First-principles data

Crystal; Symmetry; Case; experiment; Functional; Remark; Result
Tl2SBr5Cl; #107; -; -; optPBE-vdW; -; highest Gamma-point phonon wavenumber of the calculated cell 286.0 cm-1
ZnAuY2; #123; -; -; optB86b-vdW; -; enthalpy of formation -0.7 eV atom⁻¹
ZnHg3Se3Te; #160; -; -; PET-OMAD-S (machine-learned potential); -; enthalpy of formation -0.3 eV atom⁻¹
TiAs2O6Cl2; #147; -; -; SevenNet-l3i5+D3(BJ) (machine-learned potential); -; highest Gamma-point phonon wavenumber of the calculated cell 895.5 cm-1
CsInS2; R-3m; -; -; AM05; -; lowest Γ-point phonon frequency excluding acoustic modes (imaginary reported as negative) 58.04 cm-1
Al2Ni4ZrHf; #187; -; -; PET-OMat-S (machine-learned potential); -; bulk modulus K 150 GPa
hexagonal molybdenum phosphide; -; -1% biaxial strain in the (11-20) plane; "unstrained MoP (P-6m2): density = 7.34 g/cm³; unstrained MoP (WC-type hexagonal, P-6m2): a = 3.226 Å (single crystal, 300 K, single-crystal X-ray diffraction)"; r²SCAN; -; "a-axis length 3.219 Å; c-axis length 3.147 Å; density 7.398 g/cm³; mean nearest-neighbour (NN) spacing 2.436 Å; shortest P–X distance (X in the first shell) 2.436 Å; distance from P to its farthest first-shell neighbor 2.444 Å"
ZnMgO2; #115; +2% biaxial strain in the (001) plane; Mg0.5Zn0.5O (alloy): band gap = 4.5 eV (film); PBEsol+D3(BJ); -; calculated electronic band gap 1.7 eV
PbYO2Cl; #107; on the lattice of LaPbO2Cl; -; DD-r2SCANH; -; calculated electronic band gap 4.9 eV
CaCs2I4; #139; -; -; HSE; doubtful: it includes the strain energy of another functional's geometry; enthalpy of formation -1.8 eV atom⁻¹
RhCdF6; #148; on the lattice of HgRhF6; -; HISS; -; maximum local spin moment 0.721 μ_B
KFrCl2; #166; -; -; r2SCAN+D3(BJ); -; εs 5
InPtZrLi; #216; -; -; PET-OMat-S (machine-learned potential); without LO-TO splitting; ω_max(Γ) 358 cm-1
wurtzite gallium(III) arsenide; -; -; GaAs (F-43m): volume = 22.59 Å³/atom (diffraction); SOGGA; -; volume per atom 22 Å^3/atom
Rb2LiTlCl6; Fm-3m; on the lattice of Cs2LiTlCl6; -; r²SCAN; -; calculated electronic band gap 2.0 eV
Pb4Se2STe; #8; +1% uniaxial strain along [001]; -; GGA-PBEsol; -; calculated Eg (direct) 0.326 eV
Ga4Te3Se; #6; +4.5% shear strain between [100] and [010]; -; PBEsol+D3(BJ); -; calculated electronic band gap 0.0 eV
GaCo2Zn; #225; -; -; PET-OMat-S (machine-learned potential); -; enthalpy of formation -0.2 eV atom⁻¹
In4NPAs2; #38; -; -; GGA-PBEsol; -; Debye temperature from elastic constants 247.6 K
cesium tungstate; #121; -; -; GGA-PBEsol; -; bulk modulus K 15 GPa
Zr2GeN; #194; -; -; r²SCAN; -; lowest Γ-point phonon frequency excluding acoustic modes (imaginary reported as negative) 83.57 cm-1
Cd2AgCuBa2S5; #8; +2.25% biaxial strain in the (001) plane; -; HSE; -; "calculated Eg (direct) 1.915 eV; strain energy per atom 6.381 meV atom⁻¹; average in-plane stress (tensile positive) 1.838 GPa"
LiYTeSe; R3m; -; -; DD-r2SCANH; -; calculated Eg (direct) 3.393 eV
PdMoTiZr; #216; on the lattice of ZrTiMoCu; -; MS-PBEl; -; "electronic DOS in a window of about ±0.2 eV centered on the Fermi energy 0.435 states/eV per atom; average vF 3.843 10⁵ m/s"
Rb4SnGe3Sb2Bi2; #8; -; -; PET-OMat-S+D3(BJ) (machine-learned potential); -; bulk modulus K 24 GPa
MnPbF6; #148; -; -; GGA-PBEsol; -; net spin moment 0.4 Bohr magnetons per atom
TaTiSi; #139; -; -; HSE; -; "electronic DOS in a window of about ±0.4 eV centered on the Fermi energy 0.422 states/eV per atom; highest Gamma-point phonon wavenumber of the calculated cell 394.9 cm-1"
L12 Fe3Pt; Pm-3m; -1.2% biaxial strain in the (110) plane; unstrained Fe3Pt (Pm-3m): volume = 14.49 Å³/atom (diffraction); HSE; -; volume per atom 14 Å^3/atom
In3PAs2; P63mc; -; -; r²SCAN; without LO-TO splitting; ω_max(Γ) 326 cm-1
GeSi3; #59; -; -; HSE; -; calculated Eg (direct) 1.295 eV
Co2NiSi3P6; C2; -; -; HSE; -; volume per atom 16 Å^3/atom
AuBO2; #9; -; -; mBJ; -; CBM effective mass 1.60 mₑ